First-principles data

HSE06 gives Ca3Al3Sn2TaO14 (P321) an average volume per atom of 12.8 Å^3/atom. r2SCAN gives orthorhombic ZnMg<sub>3</sub>CsSbAs<sub>2</sub> (No. 25) an average volume per atom of 27.7 Å^3/atom. r2SCAN predicts that spinel In<sub>2</sub>CdO<sub>4</sub> (at p = 4 GPa) has an average volume per atom of 13.7 Å^3/atom. Measurements on In2CdO4 (Fd-3m) at ambient pressure find a volume of 13.75 Å³/atom (diffraction). MACE-MPA-0 (machine-learned potential) predicts that rhombohedral Zn<sub>2</sub>CdMgO<sub>4</sub> (No. 160) ((11-20) biaxial strain, ε = +2%) has an average volume per atom of 13.7 Å^3/atom. r2SCAN gives rhombohedral SnCdK<sub>2</sub>I<sub>6</sub> (No. 146) ((0001) biaxial strain, ε = -2%) an average volume per atom of 42.3 Å^3/atom. MACE-MPA-0 (machine-learned potential) predicts that tetragonal Ni<sub>2</sub>PdPt<sub>2</sub>Fe<sub>5</sub> (No. 123) ((100) biaxial strain, ε = +2.4%) has an average volume per atom of 13.6 Å^3/atom. HSE06 gives tetragonal Zn<sub>4</sub>Li<sub>10</sub>O<sub>9</sub> (No. 137) ((001) biaxial strain, ε = +1.5%) an average volume per atom of 9.6 Å^3/atom. PBEsol predicts that orthorhombic SnGe (No. 38) has an average volume per atom of 22.7 Å^3/atom. HSE06 gives cubic Se (No. 221) an average volume per atom of 21.8 Å^3/atom. Experimentally, Se (P21/c) has a volume of 30.28 Å³/atom (diffraction). PBEsol predicts that cubic Zn<sub>4</sub>AgCu<sub>3</sub>Hf<sub>4</sub>Mg<sub>4</sub> (No. 215) has an average volume per atom of 16.4 Å^3/atom. r²SCAN+rVV10 predicts that tetragonal Ni<sub>2</sub>PdLu<sub>3</sub> (No. 123) ((100) biaxial strain, ε = +1%) has an average volume per atom of 18.3 Å^3/atom. r2SCAN predicts that tetragonal ReTa<sub>4</sub> (No. 87) has an average volume per atom of 17.3 Å^3/atom. r²SCAN+rVV10 gives rhombohedral Mo<sub>3</sub>NbHf<sub>2</sub> (No. 166) an average volume per atom of 18.2 Å^3/atom. r2SCAN gives orthorhombic Ni<sub>2</sub>PdPt<sub>2</sub>Co<sub>3</sub> (No. 47) an average volume per atom of 12.6 Å^3/atom. rVV10 gives Mn2Ir3Ge (P-3m1) (at 6 GPa) an average volume per atom of 14.3 Å^3/atom. EAM (force field) predicts that orthorhombic Cu<sub>6</sub>Co<sub>3</sub>TiZr<sub>2</sub> (No. 69) ((001) biaxial strain, ε = +0.8%) (remark: doubtful: it relaxed to a cell whose proportions differ from the given one's by over 8%) has an average volume per atom of 13.4 Å^3/atom. PET-MAD-S 1.6 (machine-learned potential) predicts that monoclinic AgScCa<sub>2</sub>Te<sub>4</sub> (No. 10) has an average volume per atom of 29.4 Å^3/atom. LAK gives rhombohedral Al<sub>5</sub>Co<sub>2</sub>Ru<sub>3</sub> (No. 166) (at p = 12 GPa) an average volume per atom of 12.2 Å^3/atom. PBEsol predicts that monoclinic In<sub>2</sub>Ba<sub>3</sub>As<sub>2</sub>P<sub>2</sub> (No. 8) has an average volume per atom of 29.4 Å^3/atom. MS1 predicts that rhombohedral CsIH<sub>6</sub> (No. 166) has an average volume per atom of 20.6 Å^3/atom. r2SCAN gives tetragonal VTi<sub>4</sub>Ge<sub>3</sub> (No. 140) (uniaxial [110] strain of +1.2%) an average volume per atom of 15.5 Å^3/atom. HISS predicts that Mg7CuO8 (P4/mmm) has an average volume per atom of 9.2 Å^3/atom. r2SCAN predicts that tetragonal Mo<sub>8</sub>NbTa (No. 83) ((100) biaxial strain, ε = +0.5%) has an average volume per atom of 16.2 Å^3/atom. EAM (force field) predicts that tetragonal Ni<sub>7</sub>Co (No. 139) has an average volume per atom of 10.9 Å^3/atom.